DFT results

* Ca2V2O7 [P-1]: HSE06 theoretical E_gap 4.56 eV; vs observed: band gap 2.67 eV (powder, UV-visible absorption edge)
* NaBi(SeO4)2 [C2/m, no. 12]: HSE06 theoretical E_gap 4.63 eV
* CsPaPt2Sb2 [P-3m1]: HSE06 theoretical E_gap 0.00 eV
* Rb5YO4 [Pmmn, no. 59]: HSE06 theoretical E_gap 3.17 eV
* HgVTeO6 [C2/c, no. 15]: HSE06 theoretical E_gap 2.90 eV
* Bi2W2O9 [Pbcn, no. 60]: HSE06 theoretical E_gap 3.58 eV; vs observed: Bi2W2O9 (aurivillius-like): band gap 3.0 eV
* AuSbTe [C2/c, no. 15]: HSE06 theoretical E_gap 0.43 eV
* NaLiCdBr4 [Imma, no. 74]: HSE06 theoretical E_gap 4.11 eV
* K2CaGeCl6 [R3, no. 146]: HSE06 theoretical E_gap 4.83 eV
* Na2CoAuH6 [P-3m1]: HSE06 theoretical E_gap 2.02 eV
* Sc2NiGe3 [Cm, no. 8]: r2SCAN theoretical E_gap 0.00 eV
* Na3Sc2TiS6 [C2/m, no. 12]: HSE06 theoretical E_gap 1.93 eV
* Ag2CuHF6 [Pmn21]: r²SCAN+U theoretical E_gap 0.19 eV
* Na2BeSnCl6 [R3]: HSE06 theoretical E_gap 4.91 eV
* CrVI4 [P-1, no. 2]: HSE06 theoretical E_gap 2.17 eV
* BaCu4As2 [Cmmm]: r2SCAN theoretical E_gap 0.00 eV
* V2MnIr2CuAl2 [P-4m2]: r2SCAN theoretical E_gap 0.00 eV
* NaFeHfS3 [P-1, no. 2]: HSE06 theoretical E_gap 0.83 eV
* K4AgZn3F12 [Im-3m]: HSE06 theoretical E_gap 1.89 eV
* HfTiAu [P4/nmm]: r2SCAN theoretical E_gap 0.00 eV
* MnPd3Ag [P21/m, no. 11]: r2SCAN theoretical E_gap 0.00 eV
* Ba2BiPaS6 [C2/m]: HSE06 theoretical E_gap 2.68 eV
* Ba2MnS3 [Cmcm]: HSE06 theoretical E_gap 2.63 eV
* RbYNiCl6 [P312]: HSE06 theoretical E_gap 4.66 eV